First-principles data

PBE predicts that PbCdH4 (P4/mmm) has a D(E) averaged from about 0.2 eV below to about 0.2 eV above EF of 0.110 states/eV per atom.
PBE+D3(BJ) predicts that Ga2Te3 (R-3m) has a D(E) averaged from about 0.2 eV below to about 0.2 eV above EF of 0.334 states/eV per atom.
LAK predicts that MoNbSe4 (P-6m2) (at 4 GPa) has a D(E) averaged from about 0.2 eV below to about 0.2 eV above EF of 0.428 states/eV per atom.
PBE gives TaNbVN3 (P-6) (+2% biaxial strain in the (11-20) plane) (remark: doubtful) a D(E) averaged from about 0.2 eV below to about 0.2 eV above EF of 0.200 states/eV per atom.
PBEsol predicts that TaNbAsP (Imm2) (+1.5% biaxial strain in the (001) plane) (remark: doubtful: the average over energy may be far from the value at the Fermi level itself, and can even change the other way) has a D(E) averaged from about 0.2 eV below to about 0.2 eV above EF of 0.170 states/eV per atom.
PBE gives Pd4GeSi (P-6m2) (on the lattice of Ni4GeSi) a D(E) averaged from about 0.2 eV below to about 0.2 eV above EF of 0.336 states/eV per atom.
PBEsol gives B1 FeO (+4.5% uniaxial strain along [111]) a D(E) averaged from about 0.2 eV below to about 0.2 eV above EF of 0.683 states/eV per atom, an average vF of 2.831 10⁵ m/s, a spin polarization near the Fermi level of -91.24 %, a largest single-site spin moment (m_max) of 3.603 Bohr magnetons, a total energy per atom referenced to zero strain of 5.889 meV/atom and a σ_uniaxial (tensile > 0) of 4.277 GPa. When FeO (Fm-3m) is measured, the ordered moment is 4.03 μB (for Fe, for the composition Fe₀.₉₉O, at 8 K, by neutron diffraction, on a powder).
rVV10 gives Hg2Cd (I4/mmm) a D(E) averaged from about 0.2 eV below to about 0.2 eV above EF of 0.296 states/eV per atom and an average vF of 11.00 10⁵ m/s.